First-principles data

1. GeSi13 in No. 8, biaxially strained by -4.5% in the (001) plane: Tersoff (force field) energy relative to the unstrained cell 45.09 meV/atom, mean in-plane stress, positive in tension -8.165 GPa
2. Ga3AlO6 in Cm: PBE hole mass (harmonic mean over directions) 3.443 m_e
3. LiBiO3 (lithium bismuthate) in No. 167, biaxially strained by -3% in the (0001) plane: PBEsol (remark: doubtful) hole mass (harmonic mean over directions) 2.573 m_e
4. Ag3Cu3Sn2 in No. 6, uniaxially strained by +2% along [001], zero transverse strain: PET-OMat-S (machine-learned potential) energy relative to the unstrained cell 1.888 meV/atom, uniaxial stress, positive in tension 1.720 GPa
5. ZrMoN2 in No. 166: PET-MAD-S 1.6 (machine-learned potential) elastic constant C44 172.1 GPa, Poisson's ratio (Hill average) 0.359, longitudinal speed of sound in a polycrystal 6.589 km/s, transverse speed of sound in a polycrystal 3.088 km/s, elastic Debye temperature 464.6 K
6. YTaO4 (yttrium tantalate) in No. 12, -2% uniaxial strain parallel to [100]: PBE lattice constant a 13.30 Å, lattice constant b 4.018 Å, lattice constant c 7.208 Å, density 5.994 g/cm³, mean distance to the nearest neighbour 1.980 Å, shortest distance from Ta to its first shell of neighbours 1.846 Å [experimental value: unstrained YTaO4 (phase not stated): density = 7.5 g/cm³ (Nb-activated phosphor)]
7. MnZnTe2 in No. 58: LDA lattice constant a 5.372 Å, lattice constant b 7.287 Å, lattice constant c 4.174 Å, density 7.632 g/cm³, mean distance to the nearest neighbour 2.694 Å, shortest distance from Zn to another atom 2.686 Å
8. Zn2SnSiO6 in No. 146: GLLB-SC hole mass (harmonic mean over directions) 2.663 m_e
9. Zn2NBr, sheet: PBE lattice constant a 3.534 Å, mean distance to the nearest neighbour 2.107 Å, height between the outermost atoms 3.670 Å, shortest distance from Zn to its first shell of neighbours 1.905 Å, longest distance from Zn to its first shell of neighbours 2.051 Å
10. Cd2PI in R3m, +1% uniaxial strain along [1-100]: LDA (remark: doubtful: the gap is so narrow that the bands may be crossed or inverted) computed smallest direct gap 0.033 eV
11. CdInAlO4 in No. 74, (001) biaxial strain, ε∥ = +4.5%, ε⊥ = 0: PBE mean distance to the nearest neighbour 2.068 Å, shortest distance from O to its first shell of neighbours 1.954 Å, longest distance from O to its first shell of neighbours 2.328 Å
12. PbZnSe2 in P3m1, at 1 GPa: PET-OMAD-S (machine-learned potential) volume 28.3 Å³ per atom
13. Hg3Se2Te in P3m1: Stillinger-Weber (force field) bulk modulus 47 GPa
14. C (carbon), nanosheet, +3.2% in-plane biaxial strain: PET-OMat-S (machine-learned potential) energy relative to the unstrained cell 63.67 meV/atom, mean in-plane stress, positive in tension 11.20 N/m
15. stishovite (silica) in No. 136: PBEsol computed smallest direct gap 5.318 eV [experimental value: optical gap = 8.75 eV (single crystal, 290 K, optical absorption threshold)]
16. Sn2Sb2Te5 in No. 2, P-1-ordered, unlike-pair fraction 39%: MS2 (remark: doubtful: it includes the strain energy of another functional's geometry) formation energy -0.15 eV per atom
17. PbSiGe2 in No. 156, -2.25% uniaxial strain parallel to [0001]: LDA density of states within about 0.2 eV of the Fermi level 0.116 states/eV per atom
18. MgBr2 (magnesium bromide) in No. 166: LDA computed band gap 4.06 eV [experimental value: MgBr2 (P-3m1): band gap = 8.2 eV]
19. Zn2SnGeO6 in No. 146: HSE06@PBE computed band gap 3.34 eV
20. Sc2InN3 in No. 164, biaxially strained by +2.4% in the (0001) plane: PBE lattice constant a 3.325 Å, lattice constant c 7.756 Å, density 5.519 g/cm³, mean distance to the nearest neighbour 2.295 Å, shortest distance from N to its first shell of neighbours 2.276 Å, longest distance from N to its first shell of neighbours 2.358 Å
21. InAuAlAs3 in No. 8: PET-OMat-S (machine-learned potential) volume 26.0 Å³ per atom
22. Ga8Se7S in P3m1: LDA formation energy -0.59 eV per atom
23. rutile titanium dioxide in No. 136: r2SCAN (remark: doubtful: it includes the strain energy of another functional's geometry) formation energy -3.33 eV per atom [experimental value: formation enthalpy = -944.75 kJ/mol (rutile, 298.15 K, oxygen combustion calorimetry)]
24. KLaSn2Se6 in P4/mmm: PBEsol volume 28.7 Å³ per atom
25. SnC7 in P-43m: PBEsol elastic constant C44 223.6 GPa, Poisson's ratio (Hill average) 0.208, Vickers hardness (empirical estimate) 31.11 GPa, longitudinal speed of sound in a polycrystal 10.28 km/s, transverse speed of sound in a polycrystal 6.242 km/s, elastic Debye temperature 1028 K
26. Al2Au in No. 140, (110) biaxial strain, ε∥ = +2.25%, ε⊥ = 0: PBE computed band gap 0.00 eV [experimental value: unstrained Al2Au (Fm-3m): band gap = 0 eV (a metal, no gap)]
27. Mn3Pt in No. 221: LAK (remark: not the ground state; doubtful) volume 16.1 Å³ per atom [experimental value: volume = 14.08 Å³/atom (diffraction)]
28. beta-Si3N4 in P63/m, -1% biaxial strain in the (10-10) plane: GFN1-xTB (tight binding) volume 11.2 Å³ per atom [experimental value: unstrained Si3N4 (P63/m): volume = 10.39 Å³/atom (200 K, diffraction)]
29. hcp cadmium: SevenNet-0 (machine-learned potential) lowest optical phonon at the zone centre (negative if imaginary) 17.90 cm⁻¹
30. CdCu3SnSiO8 in No. 160, biaxially strained by -1% in the (0001) plane: HSE06 computed band gap 2.96 eV
31. VW3Ge2Si6 in No. 8, biaxially strained by +1% in the (100) plane: PBEsol density of states within about 0.4 eV of the Fermi level 0.265 states/eV per atom, energy relative to the unstrained cell 3.786 meV/atom, mean in-plane stress, positive in tension 4.514 GPa
32. Mg4LaNi in No. 189: PBE volume 22.6 Å³ per atom